Computed values

Q: What does r²SCAN give for ScTaGe₂Te₂ (#99)?
A: The density of electronic states g(E) within roughly 0.2 eV on either side of the Fermi level is 0.227 states/eV per atom.

Q: What does GGA-PBEsol give for Mn₃AlC (#221)?
A: The density of electronic states g(E) within roughly 0.2 eV on either side of the Fermi level is 0.734 states/eV per atom, the spin polarization near the Fermi level is -37.61 % and the maximum site-projected spin moment is 1.275 μB.
Experiment gives it an ordered moment of 1.25 μB (perovskite type, for Mn).

Q: What does PET-OMat-S+D3(BJ) (machine-learned potential) give for InSbNi₂O₆ (#146) ((0001) in-plane biaxial strain of -2%)?
A: The volume per atom is 11.0 Å³ per atom.

Q: What does GGA-PBE give for CuPt-ordered InGaP₂ ((0001)-plane biaxial strain: +1.5%, cell clamped out of plane)?
A: The hole effective mass m_h* harmonically averaged over directions is 0.130 m0, the strain energy per atom is 4.889 meV/atom and the ⟨σ_∥⟩ (tension positive) is 2.228 GPa.

Task: estimate the GGA-PBE result for a sheet of SnBiSbTe4 (-1.5% biaxial strain in its plane).
Answer: hole effective mass m_h* harmonically averaged over directions 0.176 m0, strain energy per atom 3.241 meV/atom and average in-plane stress (tensile positive) -1.481 N/m

Q: What does RPBE give for Fe2PtPd9 (P4/mmm)?
A: The volume per atom is 15.3 Å³ per atom.

Q: What does PBE+D3(BJ)-ATM give for LiAg3 (P63/mmc) (+2% biaxial strain in the (0001) plane)?
A: The volume per atom is 16.6 Å³ per atom.

Task: estimate the MEAM (force field) result for Mn3CoNi4 (Cmmm) (remark: doubtful: it relaxed to a cell whose proportions differ from the given one's by over 8%).
Answer: lowest zone-center optical phonon frequency (negative if imaginary) 132.0 1/cm

Task: estimate the r²SCAN result for Hf₃TiN₄ (#166) ((0001) in-plane biaxial strain of +2%).
Answer: density of electronic states g(E) within roughly 0.2 eV on either side of the Fermi level 0.318 states/eV per atom, strain energy per atom 12.88 meV/atom and ⟨σ_∥⟩ (tension positive) 9.440 GPa

Q: What does GGA-PBEsol give for SnGeTe2 (R-3m) (+4.5% shear strain between [1-100] and [0001])?
A: The mean nearest-neighbour distance is 2.952 angstrom, the shortest Ge–neighbor distance in the first coordination shell is 2.917 angstrom and the largest Ge–ligand distance in the first coordination shell is 3.004 angstrom.

Task: estimate the GGA-PBEsol result for In₅GaPAs₅ (#156) ((0001) in-plane biaxial strain of +1.5%).
Answer: cell parameter a 4.296 angstrom, c 20.56 angstrom, ρ_calc 5.301 g/cm3, mean nearest-neighbour distance 2.582 angstrom, shortest P–neighbor distance in the first coordination shell 2.550 angstrom and largest P–ligand distance in the first coordination shell 2.600 angstrom

Q: What does GGA-PBE give for VNi3Si8 (Cmmm)?
A: The ρ_calc is 4.490 g/cm3, the mean nearest-neighbour distance is 2.361 angstrom, the cell parameter a is 7.939 angstrom, the cell parameter along the b axis is 11.27 angstrom, the c is 3.735 angstrom and the average of the 8 shortest interatomic distances from the V site is 2.438 angstrom.

Q: What does r²SCAN give for InGa₂AlSb₄ (#160) ((0001) in-plane biaxial strain of -3%)?
A: The volume per atom is 29.2 Å³ per atom.

Task: estimate the SevenNet-0 (machine-learned potential) result for Au₅AgSn₆ (#164).
Answer: Hill shear modulus 7.08 GPa, Young's modulus E in the Hill approximation 20.52 GPa, elastic constant C11 71.36 GPa, elastic constant C12 65.19 GPa, elastic constant C13 60.76 GPa and elastic constant C33 91.15 GPa

Task: estimate the HSE06@PBE result for Sn4Ge4Se7Te (Pm) (+3% uniaxial strain along [100], other dimensions held).
Answer: computed minimum direct energy gap 1.250 eV

Task: estimate the EAM (force field) result for Fe₅Pd (#164).
Answer: elastic constant C44 37.39 GPa, Poisson's ratio (Hill) 0.349, polycrystalline P-wave velocity 4.520 km/s, v_t (polycrystal) 2.177 km/s and θ_D from the mean sound velocity 314.1 K

Q: What does DFT-LDA give for HfWTi₂O₈ (#8) (+4.5% [010] uniaxial strain)?
A: The volume per atom is 12.6 Å³ per atom.

Task: estimate the r2SCAN+D3(BJ) result for SrCaBr₄ (#129) (constrained to the SrPbBr₄ lattice).
Answer: computed band gap 3.47 eV

Task: estimate the GGA-PBE result for ZrVSi₂ (#26) (constrained to the ZrTiSi₂ lattice).
Answer: density of electronic states g(E) within roughly 0.2 eV on either side of the Fermi level 0.727 states/eV per atom

Task: estimate the PBE+D3(BJ) result for ScBiSe₂Te (#160).
Answer: incompressibility 39 GPa

Task: estimate the r²SCAN result for SbIn (#12) (remark: without LO-TO splitting).
Answer: highest phonon wavenumber at q = 0 (without LO–TO splitting) 77 1/cm
Experimentally, SbIn (zincblende, F-43m) has a highest zone-centre phonon of 179.6 cm⁻¹ (300 K, polarized micro-Raman).

Q: What does GGA-PBE give for RuFeTe₂Se₂ (#10) ((100)-plane biaxial strain: +1.5%, cell clamped out of plane) (remark: doubtful)?
A: The strain energy per atom is 6.954 meV/atom and the ⟨σ_∥⟩ (tension positive) is 3.663 GPa.

Q: What does AM05 give for rocksalt germanium(II) selenide ((001) in-plane biaxial strain of -1.5%)?
A: The strain energy per atom is 6.166 meV/atom and the ⟨σ_∥⟩ (tension positive) is -3.114 GPa.

Q: What does PBE+D3 give for AgCu₃O₈ (#38) (remark: doubtful: it includes the strain energy of another functional's geometry)?
A: The formation energy from the elements is 0.08 eV/atom.